DFT results

TPSS gives tetragonal TiPdGe (space group P4/nmm) (remark: doubtful: it includes the strain energy of another functional's geometry) a ΔEf of -0.45 eV/atom. Measurements on CaGa2 (P63/mmc) find a formation enthalpy of -116 kJ/mol (give or take 0.05, at 298 K, by liquid-gallium solution calorimetry). DFT-PBEsol gives CaGa2 (space group R-3m) a ΔEf of -0.35 eV/atom. revPBE gives orthorhombic B3N2As (space group Imm2) (remark: doubtful: it includes the strain energy of another functional's geometry) a ΔEf of -0.11 eV/atom. DFT-PBEsol predicts that hexagonal ordered Ta0.5Nb0.5Co2 (space group P-6m2) (ferromagnetic) has a ΔEf of -0.23 eV/atom.